Simulation summary

Task: estimate the HSE06@PBE result for a (11-20) slab of hexagonal MgZnO2 (space group P-6m2, #187) (8.8 Å slab).
Answer: CBM depth below vacuum 3.39 eV

Q: What does PBEsol give for a (100) film of Co4Pd3 (about 10 Å thick ({211} on the underlying cubic axes))?
A: The cell length a is 2.627 Å, the b is 6.366 Å, the mean nearest-neighbour distance is 2.460 Å and the distance between the outermost atomic planes is 9.906 Å.

Q: What does r²SCAN give for In6Te3Se2S (space group Cm) (remark: doubtful: it includes the strain energy of another functional's geometry)?
A: The excess enthalpy over a mechanical mixture of Cm In6Se5S and Cm In6Te5S is 6.384 meV atom⁻¹.

Q: What does vdW-DF-C09 give for a (11-20) slab of hexagonal HfZrN2 (space group P-6m2, #187) (7.9 Å slab)?
A: The workfunction is 3.35 eV.

Task: estimate the PBEsol result for a (001) slab of MnP-type nickel monosilicide (space group Pnma, #62) (5.5 Å slab).
Answer: near-Fermi-level density of states (DOS, window half-width ≈ 0.2 eV) 0.576 states/eV per atom

Q: What does HSEsol give for cubic Ca3ZnO4 (space group P-43m, #215)?
A: The calculated energy band gap is 3.81 eV.

Task: estimate the LAK result for a (10-10) slab of hexagonal MgLiP (space group P-62m, #189) (5.7 Å slab).
Answer: calculated energy band gap 0.74 eV
When bulk MgLiP (cubic MgAgAs type (C1b, half-Heusler), F-43m) is measured, the band gap is 2.3 eV (powder, 300 K, UV-Vis diffuse reflectance).

Q: What does LDA give for a (001) slab of epsilon-iron monosilicide (8.8 Å slab) (remark: doubtful: it includes the strain energy of another functional's geometry)?
A: The surface energy σ is 2.88 J/m².

Task: estimate the PBEsol result for a neutral phosphorus-on-tantalum antisite defect in monoclinic TaNb3P4 (space group C2, #5) (32-atom supercell, elemental reference states).
Answer: formation energy 4.29 eV

Task: estimate the LDA result for a sulfur substitutional on oxygen in tetragonal cesium superoxide (space group I4/mmm, #139) (1-in-16 doping, with -2% equibiaxial strain parallel to (001)) (remark: doubtful: it includes the strain energy of another functional's geometry).
Answer: ΔE_sub -0.20 eV

Q: What does r²SCAN give for a neutral aluminum-on-copper antisite defect in tetragonal CoCuAl2 (space group P4/mmm, #123) (32-atom supercell, elemental reference states) (remark: doubtful: it includes the strain energy of another functional's geometry)?
A: The formation energy is 0.71 eV.

Task: estimate the LDA result for monoclinic MnCdV2O7 (space group C2, #5) (remark: not the ground state).
Answer: ρ 4.695 g/cm3, mean nearest-neighbour distance 1.781 Å, cell length a 6.491 Å, b 8.603 Å, unit-cell parameter c 4.929 Å and β (conventional cell) 101.5 deg